Calculations on HgPuI3 in P-1 with r2SCAN+rVV10 yield an atomic volume of 47 Å³ per atom.
With r2SCAN+U, we obtain for KHgUBr6 in P-31c an atomic volume of 43 Å³ per atom.
With r²SCAN, we obtain for CaPdF5 in C2/c an atomic volume of 15 Å³ per atom.
With r²SCAN, we obtain for Y4MgRu2Cu in R-3m an atomic volume of 21 Å³ per atom.
Calculations on AgScS2 in R3m with r²SCAN yield an atomic volume of 20 Å³ per atom.
With r2SCAN+rVV10, we obtain for ordered ZrBr0.5Cl1.5 in P-6m2 an atomic volume of 22 Å³ per atom.
Calculations on C10H8F5O4Re in P-1 with r2SCAN+rVV10 yield an atomic volume of 10 Å³ per atom.
With r2SCAN+rVV10, we obtain for Ba2IrGaN in P4/mmm an atomic volume of 25 Å³ per atom.
Calculations on Ca2Pd4Sb3 in Cmce with r²SCAN yield an atomic volume of 21 Å³ per atom.
Calculations on Ta5Mo4Rh in P4/mmm with r²SCAN yield an atomic volume of 17 Å³ per atom.
Calculations on SnIrO4 in Cmmm with r²SCAN yield an atomic volume of 11 Å³ per atom.
Calculations on Rb2Ce2ScS6 in C2/m with r2SCAN+rVV10 yield an atomic volume of 29 Å³ per atom.
Calculations on ScRu2Al in P4/mmm with r²SCAN yield an atomic volume of 15 Å³ per atom.
With r²SCAN, we obtain for Zr in P63/mmc an atomic volume of 23 Å³ per atom. As measured, Zr (Im-3m) has a volume of 23.72 Å³/atom (diffraction).
Calculations on TaCr3Al2C2 in P3m1 with r²SCAN yield an atomic volume of 12 Å³ per atom.
Calculations on A15 V3Au with r²SCAN yield an atomic volume of 15 Å³ per atom. Measurements on V3Au (Pm-3m) find a volume of 15.57 Å³/atom (diffraction).
Calculations on CaAg2In4 in Pnma with r²SCAN yield an atomic volume of 24 Å³ per atom.
Calculations on Cs2LaPu3O12 in C2/m with r²SCAN yield an atomic volume of 18 Å³ per atom.
With r²SCAN, we obtain for NaSr2ReN4 in P21/m an atomic volume of 16 Å³ per atom.
With r2SCAN+rVV10, we obtain for ordered Rb0.5Na1.5AuSb in Pm an atomic volume of 28 Å³ per atom.
With r²SCAN, we obtain for GdCdTiSbO7 in Imma an atomic volume of 12 Å³ per atom.
Calculations on YbAu3Al7 in R-3c with r²SCAN yield an atomic volume of 18 Å³ per atom. In experiments on YbAu3Al7 (R-3c), the volume is 17.85 Å³/atom (diffraction).
Calculations on ScRuRhAl in F-43m with r²SCAN yield an atomic volume of 15 Å³ per atom.
With r²SCAN, we obtain for Ag2OF in Imma an atomic volume of 14 Å³ per atom.
With r2SCAN+rVV10, we obtain for La2PbTe in P4/mmm an atomic volume of 35 Å³ per atom.
Calculations on Ru2TiGe in P4/mmm with r²SCAN yield an atomic volume of 14 Å³ per atom.
With r²SCAN, we obtain for Y2PdZn4Ga3 in P-4m2 an atomic volume of 18 Å³ per atom.
Calculations on TiCu2 in P6/mmm with r²SCAN yield an atomic volume of 13 Å³ per atom.
With r²SCAN, we obtain for ZrCrCo4 in F-43m an atomic volume of 13 Å³ per atom.
With r²SCAN, we obtain for MgZrCoRh in P4mm an atomic volume of 16 Å³ per atom.
Calculations on Cs4U3PuS8 in R-3m with r2SCAN+rVV10 yield an atomic volume of 30 Å³ per atom.
Calculations on YGa6Al5 in Cmmm with r²SCAN yield an atomic volume of 18 Å³ per atom.